Computed values

At the BLYP+D3 level, a free-standing 2D crystal of ZnPS3 [C2/m] (2-layer slab) shows a theoretical band gap E_g of 2.27 eV. As measured, ZnPS3 (C2/m) has an optical gap of 3.3 eV (taking the gap as direct, at room temperature, from a Tauc plot of absorption, on a single crystal).
According to GW (G0W0 from PBEsol), Ga2AlP3 [Cc] has a theoretical band gap E_g of 2.22 eV.
According to GGA-PBE, the (110) surface of Ti2TaWN2 [P4mm] (thickness t = 8.6 Å) has a theoretical band gap E_g of 0.00 eV.
According to r²SCAN, the (11-20) surface of SnGe2Se2Te [P3m1] (thickness t = 6.2 Å) has a theoretical band gap E_g of 0.78 eV.
According to optB86b-vdW, ordered In0.5Al0.5P [P-4m2] has a theoretical band gap E_g of 1.41 eV. Experiment gives In0.5Al0.5P (alloy, F-43m) a smallest direct gap of 2.69 eV (film, 5 K).
At the rSCAN level, a sheet of ZnSnI4Br2 shows a theoretical band gap E_g of 1.47 eV.
According to GGA-PBEsol, the (001) surface of Li9Al4 [C2/m] (thickness t = 15.5 Å) has a theoretical band gap E_g of 0.00 eV.
At the optB88-vdW level, a free-standing 2D crystal of beta-V2O5 (2-layer slab) shows a theoretical band gap E_g of 1.53 eV. In the lab, bulk V2O5 (orthorhombic, Pmmn) shows an optical gap of 2.2 eV (single crystal, optical absorption edge).
At the GGA-PBE level, Pb2LaNbS3O3 [Pmm2] shows a theoretical band gap E_g of 1.58 eV.
At the GGA-PBEsol level, the (110) surface of chalcopyrite CdGeAs2 (thickness t = 8.4 Å) shows a theoretical band gap E_g of 0.56 eV. When bulk CdGeAs2 (I-42d) is measured, the band gap is 0.53 eV (0 K).
At the rev-vdW-DF2 level, ordered GeS0.5Se0.5 [Pmc21] shows a theoretical band gap E_g of 0.91 eV. In the lab, GeS0.5Se0.5 (alloy, Pnma) shows a band gap of 1.28 eV (optical absorption).
According to r²SCAN, the (10-10) surface of MoAl5 [P6322] (thickness t = 4.2 Å) has a theoretical band gap E_g of 0.00 eV.